DFT results

Ni5Sn intermetallic (R32), antiferromagnetic order between adjacent (10-10) planes by HSE06 => volume 12 Å³ per atom
A15 IrTi3, -1% strain applied along the [001] axis by PBEsol => volume 15 Å³ per atom; vs experiment: unstrained IrTi3 (Pm-3n): volume = 15.71 Å³/atom (diffraction)
C10H8 (P21/c), at 0.5 GPa by rVV10 => volume 9 Å³ per atom; vs experiment: C10H8 (P21/c) at ambient pressure: volume = 10.22 Å³/atom (173 K, diffraction)
Ru4Rh3 intermetallic (I4/mmm) by PBEsol => volume 13 Å³ per atom
lithium gallium oxide LiGaO2 (P63/mmc) by PBEsol => volume 11 Å³ per atom; vs experiment: LiGaO2 (Pna21): volume = 10.75 Å³/atom (diffraction)
Ba4Pt intermetallic (Pm-3m) by HISS => volume 53 Å³ per atom
P2TeSeS (C2/m) by PET-OMat-S+D3(BJ) (machine-learned potential) => volume 22 Å³ per atom
Al3Ga4N4P3 (Imm2) by rev-vdW-DF2 => volume 15 Å³ per atom
barium indium gallium oxide BaInGaO4 (Imma) by SevenNet-l3i5 (machine-learned potential) => volume 15 Å³ per atom
MgTi3Ru4 (R-3m), +2% biaxial strain in the (0001) plane by HSE06 => volume 15 Å³ per atom
Cr3Ni (Pm-3n), +0.5% biaxial strain in the (001) plane by r2SCAN => volume 11 Å³ per atom
C2N2Nb3Ta (P3m1) by r2SCAN+rVV10 => volume 11 Å³ per atom